Simulation summary

MACE-MPA-0+D3(BJ) (machine-learned potential) predicts that a neutral Mg antisite on the Zn site in a sheet of BiMgZn (24-atom supercell, elemental reference states) has a formation enthalpy of -0.09 eV.
DFT-LDA gives Bi2PbSe2Te2 (No. 10) (remark: doubtful: it includes the strain energy of another functional's geometry) an energy relative to the composition-weighted average of PbBi2Te4 and PbBi2Se4 in their R-3m forms of 22.30 meV/atom.
r2SCAN meta-GGA gives the (10-10) surface of Ge2Ni6Si (No. 189) (film thickness 22.2 Å) (remark: doubtful: it includes the strain energy of another functional's geometry) a surface formation energy of 1.88 J m⁻².
r2SCAN meta-GGA predicts that a neutral Sc vacancy in GaPdSc (No. 187) (36-atom supercell, elemental reference states) (remark: doubtful) has a formation enthalpy of 3.17 eV.
r2SCAN+D3(BJ)-ATM gives the (10-10) surface of beryllium nitride (No. 194) (film thickness 4.9 Å) a calculated minimum direct energy gap of 3.398 eV. Experimentally, Be3N2 (Ia-3) has a band gap of 3.8 eV (film, ellipsometry).
DFT (PBEsol) predicts that barium monosilicide (No. 62) has a V/N of 29.8 Å³/atom. In the lab, BaSi (Cmcm) shows a volume of 30.97 Å³/atom (diffraction).
r2SCAN meta-GGA predicts that Hf substituting for Ti in Au3Ni2Ti3 (No. 189) (1/9 substitution) (remark: doubtful: the average over energy may be far from the value at the Fermi level itself, and can even change the other way) has a density of states within about 0.4 eV of the Fermi energy of 0.736 states/eV per atom.
rev-vdW-DF2 gives a neutral Ti vacancy in Ni2Si2TaTi (No. 38) (24-atom supercell, elemental reference states) (remark: doubtful: it includes the strain energy of another functional's geometry) a formation enthalpy of 2.80 eV.